Calculations on GeSiO4 (P-6m2) (at 4 GPa) with DFT-r2SCAN yield an average volume per atom of 18.2 A^3/atom. With PBE+D3(BJ), we obtain for trigonal NbWS₃Se (P3m1) an average volume per atom of 18.6 A^3/atom. Calculations on tetragonal Sr₂CuCoO₆ (P4/mmm) (-2% uniaxial strain along [100]) with DFT-PBEsol yield a calculated band gap Eg of 0.00 eV. Calculations on trigonal MoRhNi₂ (P3m1) with DFT-PBEsol yield an E_f of 0.05 eV per atom. With HSE06@PBE, we obtain for a 2D form of Ga₈Te₂Se₅S a calculated minimum direct band gap of 2.508 eV. Calculations on monoclinic GeSi₃ (Cm) (-1.5% uniaxial strain along [100]) with DFT (LDA) yield a CBM effective mass of 0.27 m_0. With PET-OMat-S (machine-learned potential), we obtain for cubic TiWCu₄ (F4̄3m) a lowest optical-branch frequency at the BZ center (negative for an imaginary mode) of 96.10 1/cm. With DFT-r2SCAN, we obtain for a sheet of HfTiS2Se2 (+1.6% biaxial strain in its plane) a conduction band minimum below the vacuum level of 5.52 eV. Calculations on trigonal HfMoN₂ (P3̄m1) with PET-OMat-S (machine-learned potential) (remark: without LO-TO splitting) yield a highest Γ-point phonon frequency of 506 1/cm. Calculations on orthorhombic Sr₄MnWO₈ (Cmmm) with PBE+U yield an a-axis length of 5.719 Å, a cell length b of 12.83 Å and a c-axis length of 5.743 Å. Calculations on monoclinic Li₂MnF₅ (C2/c) with DFT-r2SCAN yield a highest spin moment of any atom of 3.740 Bohr magnetons. Calculations on CuAu-ordered AlGaN₂ (P4̄m2) (-1% biaxial strain in the (001) plane) with PET-MAD-S 1.6+D3(BJ) (machine-learned potential) yield an average volume per atom of 10.7 A^3/atom. With AM05, we obtain for BaSrRu2O6 (Imm2) (+1.5% uniaxial strain along [010]) an average DOS within approximately ±0.2 eV of the Fermi level of 0.761 states/eV per atom, a spin polarization around the Fermi energy of 0.25 % and a highest spin moment of any atom of 0.752 Bohr magnetons. With MACE-MPA-0 (machine-learned potential), we obtain for monoclinic InAlO₃ (Cm) (-3% biaxial strain in the (001) plane, other dimensions held) a ΔE vs. the undeformed cell of 16.11 meV/atom and an average in-plane stress (tensile positive) of -7.399 GPa. With MACE-MPA-0 (machine-learned potential), we obtain for monoclinic Sr₂SnRuO₆ (C2/m) a compression modulus of 141 GPa. With DFT-PBEsol, we obtain for orthorhombic NaTa₃O₈ (Pmmn) (+2.4% uniaxial strain along [010]) a longest center-to-vertex distance in the Ta coordination polyhedron of 2.034 Å and an avg. transverse strain εT of -0.713 %. With DFT-PBE, we obtain for a sheet of SnP2S6 (+4% biaxial strain in its plane) a mean nearest-neighbor separation of 2.125 Å, a distance between the outermost atomic planes of 3.396 Å, a shortest bond length from Sn to its first coordination sphere of 2.650 Å and a longest center-to-vertex distance in the Sn coordination polyhedron of 2.650 Å. Calculations on cubic Li₂NaAs (Fm3̄m) with PET-OMAD-S+D3(BJ) (machine-learned potential) yield an average volume per atom of 15.0 A^3/atom. With HSE06@PBE, we obtain for Si3N4 (P63/m) (at 15 GPa, started as P63/m) a calculated band gap Eg of 5.99 eV. Experimentally, Si3N4 (amorphous) at ambient pressure has a band gap of 5.0 eV (298 K). With PW91, we obtain for Cr2AlGaO6 (R3) (remark: not the ground state; doubtful) a CBM effective mass of 1.29 m_0. With DFT-PBEsol, we obtain for tetragonal Nb₂MoO₆ (P4₂/mnm) an average DOS within approximately ±0.4 eV of the Fermi level of 0.396 states/eV per atom. Calculations on monoclinic B₆N₅Sb (Cm) with GFN1-xTB (tight binding) (remark: doubtful: it relaxed to a cell whose proportions differ from the given one's by over 8%) yield a calculated band gap Eg of 0.00 eV. With DFT-PBEsol, we obtain for Ta2Nb3N5 (P-6m2) (+1.2% biaxial strain in the (0001) plane) (remark: doubtful) an average DOS within approximately ±0.2 eV of the Fermi level of 0.091 states/eV per atom. With GFN1-xTB (tight binding), we obtain for cubic BiSe (bismuth monoselenide) (Fm3̄m) an average volume per atom of 26.2 A^3/atom. As measured, it has a volume of 26.87 Å³/atom (diffraction).